DFT results

1. InSnTe3 (space group R-3): HSE06 hybrid DFT calculated least direct gap 0.96 eV
2. MoMg3N4 (space group Pmn2_1): r2SCANh calculated least direct gap 4.29 eV, calculated band gap with spin-orbit coupling 4.20 eV, density 3.68 g/cm³, energy above competing phases -74 meV/atom
3. Cd4HgS5 (space group R3m): HSE06 hybrid DFT calculated least direct gap 1.50 eV, density 5.26 g/cm³, energy above competing phases 3 meV/atom [expt.: Cd4HgS5 (phase not stated): density = 5.492 g/cm³ (orthorhombic, X-ray density from lattice parameters)]
4. alpha-P4S5: HSE06 hybrid DFT calculated least direct gap 3.23 eV
5. HfTeSe4 (space group P2/m): HSE06 hybrid DFT calculated least direct gap 1.22 eV
6. gamma-CuBr (space group F-43m): HSE06 hybrid DFT calculated least direct gap 2.20 eV, calculated band gap with spin-orbit coupling 2.14 eV [expt.: band gap = 3.07 eV (zinc blende, 0 K, direct), band gap = 3.07 eV]
7. 3C-SiC (space group F-43m): HSE06 hybrid DFT calculated least direct gap 5.72 eV, density 3.24 g/cm³, energy above competing phases -275 meV/atom [expt.: smallest direct gap = 6.0 eV (cubic, 300 K), density = 3.21 g/cm³ (β, cubic, theoretical)]
8. Sm4N2S3 (space group C2/m): HSE06 hybrid DFT (remark: 4f levels left out) calculated least direct gap 2.16 eV